DFT results

spinel Hf₃N₄; HSE06; calculated Eg (direct): 2.10 eV; calculated SOC-corrected band gap: 1.94 eV; vs measured: Hf3N4 (I-43d): band gap = 1.8 eV (at an unstated temperature, by x-ray absorption and emission)
CdAl4As4S [R3m]; HSE06; calculated Eg (direct): 2.38 eV; calculated SOC-corrected band gap: 2.16 eV
Hf(BH₄)₂F₂ [I-4]; HSE06; calculated Eg (direct): 4.47 eV; calculated SOC-corrected band gap: 4.42 eV
ScOI [Pmmn]; HSE06; calculated Eg (direct): 3.35 eV; calculated SOC-corrected band gap: 3.10 eV
Ge₂(CN₂)₃ [R-3c]; HSE06; calculated Eg (direct): 4.02 eV; calculated SOC-corrected band gap: 4.02 eV; crystallographic density Dx: 1.73 g/cm³; formation energy with respect to competing phases: 302 meV/atom
PbAs₂O₆ [P6₃/mcm]; r²SCAN; calculated Eg (direct): 3.45 eV
Sr3Ge2As4 [C2/c]; HSE06; calculated Eg (direct): 1.42 eV
MoO3 [Pc]; r²SCAN; calculated Eg (direct): 2.54 eV; vs measured: MoO3 (orthorhombic alpha-MoO3, Pnma): smallest direct gap = 3.2 eV (nanostructure, diffuse reflectance spectroscopy)